Relaxed structures from a DFT study of interstitial F in LiNbO3 (R3c)

They can include metastable forms and reference structures, such as a clean host or a free molecule. Learned potentials proposed many of the starting structures, and made any amorphous part.

A periodic cell (FLi38Nb38O114, charge +1), relaxed in r2SCAN with forces of up to 0.19 eV/Å left:
191
Lattice="7.7065 10.3818 4.6279 12.8441 -1.4831 -4.6279 -5.1376 11.8649 -4.6279" pbc="T T T"
O 8.377 8.963 -7.694
O 6.121 10.507 -7.68
O 8.591 11.7 -7.684
Li 10.273 8.894 -7.131
Li 5.132 8.88 -6.936
Li 7.721 13.385 -6.942
Nb 10.319 5.852 -6.314
Nb 7.601 10.418 -6.313
Nb 2.57 10.385 -6.227
Nb 10.271 14.856 -6.242
O 9.202 7.54 -5.71
O 12.063 5.655 -5.469
O 9.264 4.576 -5.409
O 6.807 5.731 -5.358
O 4.465 7.474 -5.356
O 1.582 9.018 -5.35
O 11.81 8.994 -5.367
O 6.707 9.054 -5.372
O -0.89 10.198 -5.354
O 4.253 10.217 -5.356
O 9.365 10.315 -5.359
O 7.003 11.935 -5.372
O 12.151 11.908 -5.358
O 4.14 13.482 -5.359
O 9.261 13.499 -5.373
O 11.945 14.643 -5.357
O 6.808 14.666 -5.358
O 9.6 16.405 -5.364
O 12.162 2.985 -5.332
O 1.887 11.923 -5.349
O 11.874 17.91 -5.339
Li 12.861 7.384 -4.703
Li 10.272 2.975 -4.624
O 10.084 7.071 -4.63
Li 2.575 7.41 -4.613
Li 7.556 7.399 -4.601
Li -0.009 11.86 -4.619
Li 5.124 11.886 -4.607
Li 10.27 11.988 -4.634
Li 7.718 16.321 -4.617
Li 12.855 16.298 -4.627
Nb 10.17 9.106 -4.084
Nb 10.254 0.045 -3.958
Nb 7.689 4.434 -3.923
Nb 12.828 4.464 -3.941
Nb 0.021 8.886 -3.924
Nb 5.117 8.918 -3.917
Nb 2.565 13.349 -3.917
Nb 12.851 13.348 -3.925
Nb -2.569 13.357 -3.923
Nb 7.704 13.361 -3.917
Nb 10.306 17.782 -3.889
Nb 15.416 17.778 -3.932
O 8.711 3.078 -3.065
O 11.159 4.297 -3.062
O 6.141 7.555 -3.069
O 8.61 8.728 -3.077
O 16.088 10.427 -3.051
O 8.706 11.99 -3.061
O 11.167 13.151 -3.056
O 16.307 13.164 -3.051
O 6.143 16.443 -3.051
O 16.429 16.386 -3.135
O 8.607 -0.178 -3.047
O 5.833 1.546 -3.037
O 10.966 1.544 -3.049
O 3.557 3.083 -3.038
O 13.846 3.116 -3.049
O 6.017 4.26 -3.048
O 3.267 5.999 -3.042
O 8.337 5.959 -3.013
O 13.472 6.03 -3.043
O 1.014 7.531 -3.05
O -1.665 8.711 -3.033
O 3.46 8.736 -3.037
O 13.724 8.701 -3.035
O 0.676 10.43 -3.034
O 10.978 10.414 -3.032
O 5.827 10.454 -3.042
O -1.586 11.978 -3.049
O 3.556 11.989 -3.042
O 13.838 11.971 -3.049
O 0.884 13.158 -3.031
O 6.028 13.178 -3.045
O -1.886 14.891 -3.04
O 3.252 14.89 -3.048
O 8.396 14.895 -3.045
O 13.533 14.877 -3.045
O 0.999 16.435 -3.049
O 11.279 16.401 -3.038
O 3.475 17.62 -3.048
O 8.619 17.626 -3.034
O 13.748 17.603 -3.041
O 10.981 19.327 -3.016
F 11.274 7.653 -2.827
Li 7.711 1.49 -2.298
Li 0.026 5.925 -2.3
Li 5.153 5.941 -2.307
Li 10.246 5.948 -2.305
Li 15.426 5.916 -2.314
Li 2.559 10.381 -2.29
Li 7.706 10.394 -2.295
Li 12.843 10.361 -2.289
Li -0.002 14.837 -2.307
Li 5.14 14.841 -2.319
Li 10.277 14.817 -2.297
Li 15.418 14.831 -2.321
Li 7.711 19.282 -2.302
Nb 0.008 2.953 -1.606
Nb 5.135 2.968 -1.598
Nb 10.273 2.975 -1.609
Nb 2.583 7.4 -1.592
Nb 7.714 7.424 -1.612
Nb 17.989 7.408 -1.598
Nb -0.01 11.864 -1.615
Nb 5.145 11.851 -1.61
Nb 10.276 11.878 -1.594
Nb 15.391 11.854 -1.619
Nb 2.574 16.311 -1.614
Nb 7.711 16.314 -1.6
Nb 12.84 16.304 -1.6
Nb 5.147 20.765 -1.614
Nb 12.949 7.419 -1.535
O 9.395 7.241 -0.752
O 1.894 0.055 -0.73
O 4.147 1.602 -0.722
O 1.687 2.782 -0.733
O 6.813 2.79 -0.723
O 4.459 4.515 -0.727
O 9.6 4.524 -0.743
O 1.631 6.034 -0.705
O 6.717 6.071 -0.726
O 11.892 6.069 -0.72
O 4.267 7.253 -0.732
O 14.603 7.269 -0.691
O 1.885 8.948 -0.726
O 7.026 8.971 -0.746
O 12.205 8.956 -0.699
O 17.302 8.955 -0.731
O 4.138 10.507 -0.724
O 9.285 10.5 -0.748
O 14.435 10.494 -0.721
O 19.563 10.486 -0.736
O 1.645 11.665 -0.723
O 6.814 11.694 -0.734
O 11.956 11.682 -0.728
O 17.096 11.687 -0.739
O 4.447 13.405 -0.729
O 9.587 13.408 -0.724
O 14.718 13.388 -0.737
O 1.573 14.947 -0.734
O 6.719 14.95 -0.73
O 11.846 14.942 -0.727
O 4.252 16.128 -0.746
O 9.387 16.134 -0.725
O 1.883 17.857 -0.748
O 7.02 17.855 -0.725
O 4.146 19.409 -0.742
O 1.683 20.582 -0.732
Li 2.578 4.442 0.022
Li 7.712 4.457 0.002
Li 5.147 8.906 0.013
Li 10.296 8.902 -0.021
Li 15.45 8.916 0.047
Li 2.555 13.331 -0.001
Li 7.711 13.348 0.017
Li 12.837 13.342 0.018
Li 5.124 17.798 -0.033
Nb 5.148 5.937 0.708
Nb 10.288 5.939 0.702
Nb 2.562 10.36 0.713
Nb 7.71 10.373 0.708
Nb 12.849 10.385 0.724
Nb 5.122 14.786 0.682
Nb 10.278 14.837 0.724
O 3.47 5.764 1.588
O 5.826 7.478 1.586
O 10.971 7.481 1.575
O 3.553 9.006 1.59
O 8.704 9.015 1.575
O 13.852 9.022 1.599
O 6.031 10.198 1.578
O 11.171 10.214 1.586
O 8.397 11.918 1.576
O 6.13 13.458 1.577
O 8.599 14.657 1.593
O 5.823 16.349 1.604
Li 7.714 7.416 2.315
Li 5.136 11.848 2.308
Li 10.277 11.863 2.325
Li 7.718 10.372 4.599

A periodic cell (FLi38Nb38O114, charge +3), relaxed in r2SCAN with forces of up to 0.12 eV/Å left:
191
Lattice="7.7065 10.3818 4.6279 12.8441 -1.4831 -4.6279 -5.1376 11.8649 -4.6279" pbc="T T T"
O 6.123 10.495 -7.685
O 8.595 11.691 -7.665
O 8.414 8.938 -7.627
Li 10.314 8.947 -7.145
Li 5.115 8.874 -6.928
Li 7.722 13.38 -6.93
Nb 10.344 5.671 -6.38
Nb 7.577 10.414 -6.313
Nb 2.544 10.371 -6.206
Nb 10.284 14.856 -6.227
O 9.234 4.436 -5.469
O 12.162 3.051 -5.352
O 6.804 5.681 -5.411
O 6.702 9.032 -5.368
O 11.772 8.987 -5.363
O 9.361 10.219 -5.361
O 7.02 11.925 -5.352
O 4.131 13.479 -5.358
O 9.265 13.502 -5.361
O 11.951 14.645 -5.351
O 9.603 16.412 -5.362
O 11.927 5.763 -5.343
O 4.475 7.46 -5.333
O 1.562 9.024 -5.321
O -0.91 10.194 -5.327
O 4.248 10.205 -5.341
O 1.883 11.923 -5.341
O 12.135 11.91 -5.348
O 6.806 14.655 -5.344
O 11.873 17.919 -5.33
O 9.435 7.237 -5.067
Li 7.437 7.373 -4.691
Li 12.828 7.424 -4.653
Li 10.304 2.949 -4.592
Li 2.556 7.421 -4.61
Li -0.011 11.861 -4.608
Li 5.118 11.89 -4.615
Li 10.261 11.994 -4.634
Li 7.71 16.338 -4.619
Li 12.862 16.296 -4.63
Nb 7.585 4.179 -4.124
Nb 10.189 9.15 -4.023
Nb 10.237 0.038 -3.947
Nb 12.848 4.466 -3.904
O 9.62 6.389 -3.861
Nb -0.032 8.882 -3.888
Nb 5.103 8.915 -3.926
Nb 12.837 13.339 -3.92
Nb -2.572 13.374 -3.913
Nb 2.559 13.356 -3.904
Nb 7.711 13.375 -3.906
Nb 10.298 17.781 -3.88
Nb 15.411 17.803 -3.908
O 8.377 6.042 -3.293
O 5.832 1.557 -3.051
O 8.702 3.09 -3.068
O 6.168 7.562 -3.068
O 16.125 10.426 -3.072
O 8.721 11.994 -3.054
O 13.84 11.955 -3.068
O 16.3 13.164 -3.062
O 13.524 14.879 -3.058
O 1.011 16.447 -3.055
O 6.146 16.465 -3.059
O 8.603 -0.181 -3.037
O 10.953 1.544 -3.045
O 3.58 3.108 -3.045
O 13.847 3.115 -3.035
O 6.065 4.31 -3.036
O 11.182 4.265 -3.025
O 3.263 6.017 -3.03
O 13.499 6.037 -3.028
O 0.986 7.538 -3.023
F 11.39 7.694 -3.036
O -1.71 8.707 -2.97
O 3.455 8.739 -3.03
O 13.759 8.736 -3.017
O 8.648 8.766 -2.998
O 0.647 10.426 -3.02
O 5.84 10.445 -3.035
O 10.988 10.482 -3.031
O -1.574 12.002 -3.048
O 3.564 11.99 -3.046
O 0.889 13.157 -3.012
O 6.034 13.17 -3.041
O 11.168 13.177 -3.026
O -1.887 14.905 -3.033
O 3.258 14.897 -3.044
O 8.395 14.903 -3.032
O 11.273 16.399 -3.034
O 16.43 16.444 -3.029
O 3.468 17.638 -3.042
O 8.612 17.629 -3.027
O 13.744 17.615 -3.027
O 10.966 19.325 -3.001
Li 15.393 14.843 -2.429
Li 5.148 14.851 -2.357
Li 7.704 1.463 -2.259
Li 0.08 5.903 -2.304
Li 15.447 5.907 -2.302
Li 5.17 5.952 -2.319
Li 2.542 10.399 -2.319
Li 7.718 10.439 -2.279
Li 12.832 10.387 -2.269
Li 0.002 14.84 -2.307
Li 10.266 14.83 -2.288
Li 7.699 19.288 -2.285
Li 10.459 5.89 -2.104
Nb 15.436 11.723 -1.711
Nb 0.006 2.987 -1.584
Nb 5.138 2.971 -1.594
Nb 10.273 2.967 -1.594
Nb 2.588 7.401 -1.601
Nb 17.999 7.406 -1.585
Nb 7.686 7.503 -1.59
Nb 5.16 11.817 -1.637
Nb -0.02 11.863 -1.602
Nb 10.255 11.903 -1.575
Nb 2.566 16.314 -1.605
Nb 7.703 16.326 -1.593
Nb 12.818 16.291 -1.615
Nb 5.135 20.774 -1.596
Nb 12.971 7.449 -1.537
O 9.611 4.536 -0.75
O 6.742 6.073 -0.776
O 9.399 7.221 -0.8
O 14.623 13.306 -0.776
O 6.708 14.947 -0.75
O 1.889 0.073 -0.722
O 4.147 1.62 -0.719
O 1.68 2.81 -0.713
O 6.816 2.787 -0.725
O 4.47 4.526 -0.733
O 1.58 6.069 -0.713
O 11.882 6.104 -0.747
O 4.257 7.263 -0.721
O 14.601 7.283 -0.674
O 1.876 8.961 -0.721
O 7.003 8.979 -0.698
O 12.18 8.968 -0.72
O 17.307 8.961 -0.73
O 4.148 10.499 -0.732
O 9.268 10.517 -0.731
O 14.434 10.478 -0.733
O 19.558 10.52 -0.725
O 1.646 11.665 -0.725
O 6.813 11.695 -0.72
O 11.937 11.669 -0.721
O 17.08 11.689 -0.734
O 4.431 13.392 -0.745
O 9.576 13.429 -0.705
O 11.836 14.936 -0.722
O 1.566 14.953 -0.738
O 4.247 16.136 -0.727
O 9.379 16.146 -0.713
O 1.901 17.855 -0.714
O 7.005 17.858 -0.706
O 4.141 19.415 -0.723
O 1.69 20.594 -0.703
Li 2.517 13.33 -0.058
Li 5.109 17.804 -0.068
Li 2.588 4.465 0.024
Li 7.719 4.461 -0.015
Li 10.281 8.905 -0.016
Li 12.72 13.296 -0.019
Li 7.71 13.368 0.022
Li 5.142 8.91 0.055
Li 15.457 8.91 0.081
Nb 5.086 14.705 0.616
Nb 5.156 5.939 0.703
Nb 10.27 5.959 0.72
Nb 2.559 10.313 0.673
Nb 7.725 10.414 0.747
Nb 12.838 10.387 0.734
Nb 10.276 14.855 0.725
O 3.485 5.762 1.586
O 5.833 7.482 1.592
O 10.959 7.501 1.575
O 3.566 9.012 1.591
O 8.703 9.027 1.583
O 13.843 9.025 1.607
O 6.043 10.208 1.599
O 11.174 10.223 1.604
O 8.407 11.948 1.607
O 6.134 13.468 1.579
O 8.607 14.659 1.601
O 5.872 16.317 1.558
Li 7.716 7.423 2.332
Li 5.184 11.833 2.319
Li 10.286 11.885 2.339
Li 7.719 10.403 4.594

A periodic cell (FLi38Nb38O114, atomic moments summing to 0.9 μB), relaxed in r2SCAN:
191
Lattice="7.7065 10.3818 4.6279 12.8441 -1.4831 -4.6279 -5.1376 11.8649 -4.6279" pbc="T T T"
Li 7.706 10.376 -9.234
O 8.392 8.953 -7.662
O 6.125 10.48 -7.678
O 8.586 11.687 -7.676
Li 5.132 8.892 -6.923
Li 10.277 8.901 -6.921
Li 7.716 13.345 -6.939
Nb 10.307 5.936 -6.218
Nb 2.564 10.384 -6.239
Nb 7.686 10.378 -6.227
Nb 10.299 14.814 -6.238
O 9.295 4.584 -5.358
O 6.817 5.757 -5.36
O 4.448 7.474 -5.362
O 9.609 7.475 -5.351
O 1.57 9.021 -5.365
O 6.708 9.015 -5.354
O 11.842 9.048 -5.359
O -0.894 10.215 -5.359
O 4.231 10.193 -5.351
O 9.371 10.217 -5.362
O 1.89 11.928 -5.366
O 7.01 11.927 -5.358
O 12.152 11.94 -5.369
O 4.15 13.493 -5.372
O 9.278 13.461 -5.373
O 6.837 14.671 -5.379
O 9.621 16.363 -5.371
O 11.849 17.923 -5.375
O 12.106 2.974 -5.344
O 11.995 5.806 -5.318
O 11.965 14.649 -5.348
Li 12.846 7.519 -4.689
Li 7.713 16.348 -4.669
Li 10.253 2.957 -4.616
Li 2.558 7.412 -4.562
Li 7.705 7.422 -4.62
Li 0.009 11.873 -4.614
Li 5.13 11.868 -4.631
Li 10.272 11.871 -4.623
Li 12.845 16.322 -4.618
Nb 12.92 4.369 -4.063
Nb 10.271 -0.016 -3.921
Nb 7.704 4.459 -3.917
F 14.575 5.795 -3.906
Nb 0 8.916 -3.926
Nb 5.109 8.882 -3.901
Nb 10.26 8.924 -3.92
Nb -2.579 13.329 -3.914
Nb 2.589 13.361 -3.928
Nb 7.708 13.354 -3.929
Nb 12.842 13.352 -3.914
Nb 10.275 17.793 -3.925
Nb 15.422 17.79 -3.903
O 8.698 3.09 -3.055
O 13.905 3.071 -3.114
O 11.172 4.165 -3.134
O 0.992 7.557 -3.052
O 13.729 8.575 -3.078
O 0.676 10.463 -3.06
O 10.967 10.465 -3.056
O 3.559 11.982 -3.051
O 8.696 11.994 -3.051
O 0.902 13.178 -3.053
O 8.594 17.619 -3.059
O 10.951 19.339 -3.057
O 8.591 -0.184 -3.05
O 10.964 1.494 -3.028
O 5.849 1.562 -3.039
O 3.569 3.091 -3.045
O 6.031 4.287 -3.045
O 3.223 5.994 -3.036
O 8.406 5.998 -3.047
O 6.124 7.526 -3.049
O 11.233 7.593 -2.997
O -1.673 8.72 -3.038
O 3.463 8.651 -3.011
O 8.579 8.736 -3.048
O 5.805 10.436 -3.043
O 16.054 10.42 -3.046
O -1.584 11.976 -3.046
O 13.826 11.981 -3.038
O 6.028 13.178 -3.05
O 11.164 13.18 -3.047
O 16.3 13.162 -3.04
O -1.871 14.863 -3.046
O 3.271 14.891 -3.037
O 8.387 14.895 -3.05
O 13.533 14.889 -3.038
O 1.017 16.41 -3.048
O 6.104 16.433 -3.024
O 11.268 16.437 -3.049
O 16.419 16.438 -3.024
O 3.428 17.628 -3.035
O 13.734 17.619 -3.043
O 12.986 5.687 -2.566
Li 0.046 5.899 -2.471
Li 10.316 5.898 -2.369
Li 7.733 1.491 -2.293
Li 5.105 5.948 -2.306
Li 15.539 5.911 -2.274
Li 2.564 10.346 -2.334
Li 7.694 10.392 -2.317
Li 12.846 10.395 -2.324
Li 0.012 14.826 -2.309
Li 5.141 14.831 -2.293
Li 10.268 14.831 -2.301
Li 15.423 14.834 -2.297
Li 7.698 19.282 -2.305
Nb -0.002 2.927 -1.632
Nb 5.142 2.964 -1.602
Nb 10.307 2.989 -1.639
Nb 7.714 7.42 -1.613
Nb 18.005 7.421 -1.606
Nb 0.008 11.889 -1.611
Nb 5.144 11.873 -1.619
Nb 10.281 11.868 -1.605
Nb 15.398 11.861 -1.602
Nb 2.569 16.311 -1.592
Nb 7.703 16.317 -1.613
Nb 12.846 16.318 -1.607
Nb 5.132 20.759 -1.596
Nb 2.485 7.38 -1.515
Nb 12.809 7.514 -1.542
O 1.471 5.795 -1.035
O 1.877 9.087 -0.89
O 9.595 13.411 -0.756
O 1.871 0.053 -0.723
O 4.147 1.605 -0.732
O 1.666 2.765 -0.749
O 6.821 2.8 -0.73
O 4.459 4.506 -0.731
O 9.625 4.534 -0.749
O 6.714 6.05 -0.744
O 4.188 7.21 -0.716
O 14.51 7.248 -0.749
O 9.353 7.26 -0.699
O 17.29 8.948 -0.737
O 7.006 8.961 -0.738
O 12.092 9.034 -0.707
O 4.156 10.512 -0.721
O 9.281 10.503 -0.735
O 14.397 10.491 -0.741
O 19.555 10.48 -0.742
O 1.659 11.731 -0.701
O 6.816 11.695 -0.741
O 11.951 11.718 -0.712
O 17.077 11.67 -0.731
O 4.454 13.41 -0.733
O 14.731 13.407 -0.728
O 1.58 14.945 -0.722
O 6.71 14.96 -0.726
O 11.848 14.958 -0.73
O 4.245 16.142 -0.714
O 9.375 16.141 -0.729
O 1.882 17.85 -0.715
O 7.024 17.859 -0.731
O 4.143 19.396 -0.715
O 1.689 20.583 -0.728
O 11.823 6.149 -0.613
Li 2.595 4.384 -0.043
Li 7.724 4.449 0.003
Li 5.131 8.886 0.001
Li 10.243 8.916 0.041
Li 15.412 8.906 0.009
Li 2.57 13.352 0.021
Li 7.72 13.358 -0.008
Li 12.847 13.37 0.011
Li 5.145 17.798 0.025
Nb 5.174 5.912 0.705
Nb 10.254 5.931 0.733
Nb 2.587 10.363 0.667
Nb 7.701 10.368 0.692
Nb 12.835 10.416 0.734
Nb 5.133 14.826 0.713
Nb 10.279 14.837 0.707
O 8.572 14.584 1.509
O 3.543 5.691 1.626
O 5.826 7.475 1.574
O 10.938 7.484 1.61
O 3.595 9.045 1.568
O 8.698 9.021 1.582
O 13.819 9.026 1.578
O 6.033 10.209 1.586
O 11.165 10.229 1.611
O 8.387 11.905 1.582
O 6.107 13.45 1.582
O 5.832 16.364 1.601
Li 7.703 7.417 2.334
Li 5.113 11.855 2.322
Li 10.272 11.874 2.33

A periodic cell (FLi38Nb38O114, charge +2, atomic moments summing to 0.9 μB), relaxed in r2SCAN:
191
Lattice="7.7065 10.3818 4.6279 12.8441 -1.4831 -4.6279 -5.1376 11.8649 -4.6279" pbc="T T T"
O 8.383 8.966 -7.693
O 6.117 10.492 -7.679
O 8.587 11.695 -7.682
Li 5.136 8.891 -6.925
Li 10.267 8.898 -6.949
Li 7.705 13.355 -6.928
Nb 10.287 5.934 -6.236
Nb 2.575 10.374 -6.221
Nb 7.694 10.379 -6.245
Nb 10.271 14.838 -6.229
O 9.275 4.571 -5.371
O 6.803 5.748 -5.361
O 9.591 7.476 -5.379
O 1.57 9.016 -5.354
O 6.7 9.023 -5.36
O 11.854 9.011 -5.377
O -0.9 10.207 -5.356
O 9.367 10.195 -5.368
O 7.019 11.918 -5.358
O 12.16 11.924 -5.371
O 9.275 13.475 -5.371
O 6.813 14.656 -5.352
O 11.944 14.652 -5.357
O 12.065 3.115 -5.303
O 11.949 5.789 -5.336
O 4.441 7.459 -5.346
O 4.246 10.195 -5.342
O 1.9 11.923 -5.349
O 4.154 13.462 -5.343
O 9.591 16.382 -5.347
O 11.864 17.89 -5.323
Li 7.709 7.431 -4.686
Li 10.248 11.851 -4.681
Li 10.228 2.987 -4.571
Li 2.551 7.401 -4.61
Li 12.855 7.439 -4.619
Li 5.151 11.848 -4.607
Li 0.01 11.878 -4.627
Li 7.702 16.318 -4.615
Li 12.844 16.288 -4.589
Nb 7.688 4.388 -3.973
Nb 12.882 13.34 -3.953
Nb 10.273 -0.004 -3.91
Nb 12.841 4.501 -3.877
Nb -0.001 8.907 -3.918
Nb 5.13 8.887 -3.912
Nb 10.294 8.877 -3.944
Nb 2.587 13.336 -3.9
Nb -2.58 13.351 -3.911
Nb 7.699 13.365 -3.928
Nb 10.247 17.792 -3.889
Nb 15.405 17.803 -3.925
O 8.588 -0.193 -3.054
O 8.703 3.081 -3.054
O 8.418 5.956 -3.059
O 6.122 7.508 -3.062
O -1.68 8.72 -3.051
O 8.595 8.668 -3.102
O 10.986 10.435 -3.098
O 8.708 11.982 -3.099
O 11.161 13.159 -3.052
O -1.902 14.907 -3.058
O 16.404 16.45 -3.057
O 5.832 1.545 -3.037
O 10.948 1.544 -3.032
O 3.613 3.103 -3.034
O 13.823 3.11 -3.043
O 6.045 4.285 -3.034
O 11.171 4.297 -3.005
O 3.21 5.959 -3.037
O 13.561 6.028 -3.031
O 0.99 7.535 -3.046
O 11.284 7.536 -3.037
O 3.459 8.705 -3.032
O 13.749 8.728 -3.038
O 0.689 10.442 -3.044
O 5.836 10.424 -3.028
O 16.111 10.445 -3.04
O -1.582 11.996 -3.044
O 3.586 11.982 -3.014
O 13.828 11.977 -3.049
O 0.901 13.165 -3.043
O 6.045 13.156 -3.02
O 16.291 13.174 -3.046
O 3.254 14.883 -3.023
O 8.387 14.893 -3.034
O 13.512 14.88 -3.046
O 0.987 16.442 -3.04
O 6.117 16.428 -3.038
O 11.252 16.429 -3.029
O 3.449 17.62 -3.039
O 8.575 17.626 -3.025
O 13.73 17.611 -3.038
O 10.963 19.328 -3.035
Li 7.763 10.354 -2.648
Li 7.718 1.464 -2.292
Li 5.099 5.937 -2.306
Li 10.316 5.926 -2.297
Li 15.406 5.938 -2.292
Li 0.012 5.964 -2.328
Li 2.574 10.375 -2.303
Li 12.85 10.36 -2.313
Li -0.009 14.83 -2.325
Li 5.137 14.821 -2.288
Li 10.266 14.843 -2.313
Li 15.409 14.85 -2.329
Li 7.693 19.284 -2.297
Nb 7.751 7.27 -1.716
Nb 10.33 11.898 -1.714
Nb 5.19 2.992 -1.583
Nb 10.27 2.96 -1.595
Nb 2.545 7.41 -1.601
Nb 12.861 7.416 -1.592
Nb 17.948 7.353 -1.584
Nb 15.426 11.849 -1.621
Nb 0.006 11.864 -1.612
Nb 5.152 11.853 -1.591
Nb 2.57 16.33 -1.606
Nb 7.693 16.322 -1.594
Nb 12.831 16.313 -1.602
Nb 5.143 20.762 -1.613
Nb -0.068 3.105 -1.5
O 9.282 10.324 -0.989
O 1.908 0.085 -0.765
O 6.952 8.889 -0.77
O 17.331 8.961 -0.772
O 9.569 13.355 -0.753
O 4.127 19.415 -0.751
O 1.676 20.601 -0.772
O 4.174 1.631 -0.715
O 1.643 2.797 -0.744
O 6.853 2.797 -0.715
O 4.463 4.516 -0.717
O 9.583 4.508 -0.723
O 1.538 6.042 -0.741
O 6.722 6.04 -0.735
O 11.852 6.066 -0.717
O 4.231 7.211 -0.743
O 9.374 7.233 -0.746
O 14.542 7.237 -0.719
O 1.892 8.956 -0.718
O 12.19 8.967 -0.738
O 4.164 10.493 -0.722
O 14.422 10.502 -0.735
O 19.535 10.547 -0.71
O 1.683 11.681 -0.727
O 6.845 11.711 -0.656
O 11.917 11.669 -0.73
O 17.076 11.697 -0.722
O 4.473 13.387 -0.709
O 14.711 13.401 -0.731
O 11.824 14.934 -0.732
O 1.571 14.951 -0.726
O 6.68 14.961 -0.732
O 4.231 16.14 -0.71
O 9.352 16.105 -0.702
O 1.87 17.86 -0.733
O 7.012 17.861 -0.727
Li 7.665 13.445 -0.09
Li 7.716 4.442 0.044
Li 2.565 4.456 0.012
Li 5.063 8.842 -0.012
Li 10.385 8.828 -0.027
Li 15.439 8.893 0.009
Li 2.578 13.343 -0.004
Li 12.825 13.338 0.022
Li 5.128 17.813 0.01
Nb 7.843 10.179 0.304
Nb 5.128 5.934 0.714
Nb 10.268 5.915 0.713
Nb 2.566 10.387 0.708
Nb 12.883 10.375 0.713
Nb 5.129 14.839 0.72
Nb 10.287 14.798 0.709
O 9.175 11.72 1.17
O 8.686 9.032 1.532
F 5.974 10.187 1.486
O 3.46 5.774 1.592
O 5.819 7.508 1.559
O 10.939 7.478 1.569
O 3.578 9.024 1.584
O 13.842 9.008 1.593
O 11.2 10.174 1.577
O 6.134 13.484 1.619
O 8.583 14.524 1.582
O 5.833 16.372 1.588
O 8.017 11.706 1.824
Li 7.696 7.428 2.322
Li 5.146 11.875 2.343
Li 10.574 11.863 2.476
Li 7.705 10.397 4.595
